Within LDA, CsYHgBr6 (space group P312) (at 3 GPa) is found to have an average volume per atom of 31.8 Å^3/atom.

Within SCAN+rVV10, In2Ga2Se3Te (space group Cm) is found to have an average volume per atom of 28.3 Å^3/atom.

Within AM05, ZnIn2SnN4 (space group I-4) is found to have an average volume per atom of 14.5 Å^3/atom.

Within r2SCAN, MgZn3S4 (space group P3m1) is found to have an average volume per atom of 20.3 Å^3/atom.

Within MACE-MPA-0 (machine-learned potential), CdZn6Se7 (space group R3m) is found to have an average volume per atom of 24.6 Å^3/atom.

W2Ti2S7Se (space group P3m1) was studied in rVV10, where its average volume per atom equals 19.5 Å^3/atom.

LaAg2Ga2 (space group I4/mmm) was studied in PBEsol, where its average volume per atom equals 20.4 Å^3/atom.

Within PBEsol, LiBiS2 (space group R-3m) is found to have an average volume per atom of 20.8 Å^3/atom.

Within PET-OMat-S (machine-learned potential), CaAgIn5 (space group P4/mmm) is found to have an average volume per atom of 26.1 Å^3/atom.

FeCoAl2 (space group Fm-3m) (under 15 GPa) was studied in EAM (force field), where its average volume per atom equals 12.1 Å^3/atom.

Within r2SCAN, Bi5SbWO12 (space group P1) (+1.5% biaxial strain in the (010) plane) is found to have an average volume per atom of 15.8 Å^3/atom.

Within PET-OMAD-S (machine-learned potential), rhombohedral germanium(II) telluride is found to have an average volume per atom of 26.1 Å^3/atom. Measurements on GeTe (Fm-3m) find a volume of 27.16 Å³/atom (diffraction).

Nb2Pt (space group I4/mcm) was studied in PBEsol, where its average volume per atom equals 17.3 Å^3/atom.

RuRh2In2Ga (space group I4/mmm) was studied in HSE06, where its average volume per atom equals 15.4 Å^3/atom.

Within r²SCAN+D3(BJ), RbScC2O6 (space group R-3) is found to have an average volume per atom of 13.3 Å^3/atom.

Within vdW-DF3-opt1, Li2O (space group Pnma) (+1.2% biaxial strain in the (001) plane) is found to have an average volume per atom of 7.7 Å^3/atom. Experimentally, unstrained Li2O (Fm-3m) has a volume of 8.18 Å³/atom (diffraction).